When trigonal BiCdAsBr2 in P3m1 is calculated with r2SCAN+D4, the atomic volume is 31 A^3/atom. When monoclinic Zr2SeS2 in C2/m (wavelength: 633, thickness: 200) is calculated with PBEsol, from the optical spectrum, the free-carrier plasma energy is 3.93 eV. When tetragonal CuZn2GaS4 in I-4 is calculated with DFT-HSE06, the theoretical minimum direct band gap is 2.46 eV, the density is 4.19 g/cm³ and the ΔE vs. competing phases is 5 meV/atom. We ran DFT-r2SCAN on tetragonal LaRe2Si2 in I4/mmm and found that its ΔE_f is -0.5 eV atom⁻¹. We ran r2SCAN+rVV10 on orthorhombic LaLuBiO2 in Imma and found that its density is 8.74 g/cm³, its ΔE vs. competing phases is 21 meV/atom, its atomisation energy per atom is 6.35 eV atom⁻¹ and its electronic DOS g(E_F) is 0.07 per eV per atom. When tetragonal AuAlO2 in I-4m2 is calculated with DFT-r2SCAN, the average electron effective mass is 0.83 mₑ. When antiperovskite Nd3InC is calculated with DFT-r2SCAN, the shear modulus is 50 GPa and the E is 120 GPa. We ran DFT-r2SCAN on rhombohedral RbBe2F5 in R32 and found that its atomic volume is 15 A^3/atom. As measured, RbBe2F5 (P1) has a volume of 14.31 Å³/atom (diffraction). We ran DFT-r2SCAN on rhombohedral In4Ge5Se4Br2 in R-3m and found that its total magnetic moment per atom is 0.0 μ_B/atom. We ran r2SCAN+rVV10 on monoclinic WO(P2O7) in C2/m and found that its ΔE_f is -2.3 eV atom⁻¹. We ran r2SCAN, of the electrons alone, at long wavelengths on monoclinic Be7SiN6 in Pc and found that its refr. index is 2.090 and its birefringence is 0.078. When orthorhombic BiSeCl in Pnma is calculated with r2SCAN+rVV10, the ΔE vs. competing phases is 30 meV/atom.